DFT results

Q: What does TASK give for monoclinic Cu2GeS3 (space group Cc, #9) (+1.5% biaxial strain parallel to (001), zero out-of-plane strain)?
A: The calculated band gap is 0.62 eV.
Experimentally, unstrained Cu2GeS3 (Cc) has a band gap of 1.59 eV (exciton photoluminescence).

Q: What does r2SCAN give for LaBaN4 (space group C2, #5)?
A: The mean distance from the Ba site to its 10 nearest neighbours is 2.885 Å.

Task: estimate the r2SCAN result for 8H-ZnS (-3.6% (10-10) biaxial strain).
Answer: energy relative to the unstrained cell 22.93 meV/atom and mean in-plane stress, positive in tension -5.310 GPa

Q: What does MACE-MPA-0 (machine-learned potential) give for V4NiGaC2 (space group P-6m2) (remark: without LO-TO splitting)?
A: The highest zone-center phonon frequency is 511 cm-1.

Task: estimate the LDA result for ordered MoGe0.5Si1.5 (space group P4mm, #99).
Answer: density of states within about 0.2 eV of the Fermi level 0.097 states/eV per atom

Q: What does r2SCAN give for RuW (space group Pm-3m, #221)?
A: The density of states within about 0.2 eV of the Fermi level is 1.102 states/eV per atom, the mean Fermi velocity is 4.870 10⁵ m/s, the spin polarisation near the Fermi level is 32.68 % and the largest spin moment on one atom is 0.756 μB.

Task: estimate the rVV10 result for ZrTi3Te8 (space group R-3m).
Answer: volume 29.7 Å³/atom

Task: estimate the r2SCAN result for WTiSiGe (space group Pmm2).
Answer: volume 15.2 Å³/atom

Task: estimate the MACE-MPA-0 (machine-learned potential) result for ordered LiSe0.75S0.25 (space group P3m1, #156) (sheared by +1.8% between the [0001] and [11-20] axes).
Answer: energy relative to the unstrained cell 0.105 meV/atom and shear stress 0.097 GPa

Q: What does PBEsol give for InGaBaS4 (space group P4/nbm, #125)?
A: The volume is 25.7 Å³/atom.

Task: estimate the TM result for MgLaCu2 (space group Fm-3m).
Answer: volume 19.6 Å³/atom

Task: estimate the PET-OMAD-S (machine-learned potential) result for Rh3Ir (space group I4/mmm, #139).
Answer: formation energy -0.02 eV/atom

Q: What does r2SCAN give for Mo5W2Al (space group I4/mmm, #139)?
A: The volume is 15.6 Å³/atom.

Task: estimate the SOGGA11 result for InAu4Y (space group Cmmm, #65).
Answer: volume 19.9 Å³/atom

Q: What does r²SCAN+rVV10 give for Zr6Cr3NiIr2 (space group Cmmm)?
A: The density of states within about 0.4 eV of the Fermi level is 0.699 states/eV per atom, the spin polarisation near the Fermi level is -38.12 % and the largest spin moment on one atom is 2.116 μB.

Q: What does SCAN give for CoIrMnGe (space group F-43m, #216)?
A: The net magnetic moment is 1.25 μB/atom.

Task: estimate the PBEsol result for AlBN2 (space group R3m) (-1.5% uniaxial strain along [0001]) (remark: without LO-TO splitting).
Answer: highest zone-center phonon frequency 1178 cm-1

Task: estimate the HSE06 result for W2Nb2CN3 (space group Pmm2, #25).
Answer: formation energy -0.54 eV/atom

Q: What does optB88-vdW give for Ca2CoPt3 (space group C2/m)?
A: The density of states within about 0.4 eV of the Fermi level is 0.783 states/eV per atom and the largest spin moment on one atom is 1.202 μB.

Task: estimate the PBEsol result for NaTl2InBr4 (space group P2/m).
Answer: lowest optical phonon at the zone centre (negative if imaginary) 21.65 cm⁻¹

Q: What does PET-OMAD-S (machine-learned potential) give for ordered In0.5Ga0.5 (space group Fd-3m, #227)?
A: The formation energy is 0.08 eV/atom.

Q: What does r2SCAN give for SrSb2SnO6 (space group R3, #146) (pressure: 4 GPa) (remark: without LO-TO splitting)?
A: The highest zone-center phonon frequency is 681 cm-1.

Q: What does r2SCAN give for RbKO (space group F-43m)?
A: The formation energy is -1.13 eV/atom.

Q: What does PET-MAD-S 1.6 (machine-learned potential) give for AlIn3N3Sb (space group Cm, #8)?
A: The formation energy is -0.12 eV/atom.